formula  space group  case  theory  remark  atomic volume [Å^3/atom]  observed
hexagonal MnB2  P6/mmm  -  DFT (PBEsol)  -  7.5  volume 7.92 Å³/atom (diffraction)
trigonal Zn3SSeTe  P3m1  -  DFT (PBEsol)  -  23.1  -
hexagonal ZnS  P63/mmc  -  DFT (PBEsol)  -  16.0  ZnS (P63mc): volume 19.81 Å³/atom (diffraction)
rhombohedral KAgO  R3m  -  r2SCAN meta-GGA  -  19.2  KAgO (I-4m2): volume 22.20 Å³/atom (diffraction)
orthorhombic VTi3Si4  Pmmm  -  DFT (PBEsol)  -  13.8  -
hexagonal BAs  P63/mmc  -  GFN1-xTB (tight binding)  -  17.2  BAs (F-43m): volume 13.63 Å³/atom (diffraction)
tetragonal SnCSi14  P-42m  -  DFT (PBEsol)  -  19.2  -
tetragonal NiCu2Zn  P4/mmm  -  DFT (PBEsol)  -  11.4  volume 12.01 Å³/atom (diffraction)
AuBe5-type ZrNi5  -  under biaxial strain of -0.8% in the (111) plane  EAM (force field)  -  12.0  -
trigonal PtNi3HfSi  P3m1  -  DFT (PBEsol)  -  13.2  -
tetragonal Rb2Sn2H5Br  P4/mmm  at 1 gigapascals  PET-OMAD-S (machine-learned potential)  -  19.9  -
cubic NiCoAl  F-43m  -  EAM (force field)  -  13.3  -
tetragonal Hf2TaSiO8  P-4m2  at 1.5 gigapascals  DFT (PBE)  -  10.7  -
monoclinic PtNi3  C2/m  +0.5% strain applied along the [001] axis  PET-OMat-S (machine-learned potential)  -  12.1  -
defect chalcopyrite CdAl2S4  I-4  at 4 GPa  DFT (PBEsol)  -  20.4  CdAl2S4 (I-4) at ambient pressure: volume 22.82 Å³/atom (diffraction)
monoclinic K2Ag4Co2O5  P21/c  -  PBE+U  -  17.8  -
tetragonal SrSnO3  -  under biaxial strain of +3% in the (100) plane  r2SCAN meta-GGA  -  13.8  unstrained SrSnO3 (Pnma): volume 13.13 Å³/atom (diffraction)
monoclinic BaPbSn2O6  Cm  -  DFT (PBEsol)  doubtful: it relaxed to a cell whose proportions differ from the given one's by over 8%  13.9  -
trigonal Cd2SeTe  P3m1  at 4 gigapascals  bond-order (force field)  -  28.2  -
monoclinic LiCu7O4  P2/m  -  DFT (PBEsol)  -  12.5  -
CrB-type HfAl  -  at 20 gigapascals  DFT (PBEsol)  -  16.3  -
tetragonal Ba2TiSnO6  P4/mmm  -  MACE-MPA-0 (machine-learned potential)  -  13.8  -
tetragonal K4Cd2CS2  P4/mmm  at 2 gigapascals  PET-OMat-S (machine-learned potential)  -  25.7  -
monoclinic TaNbC2  C2/m  -  r2SCAN meta-GGA  -  11.2  -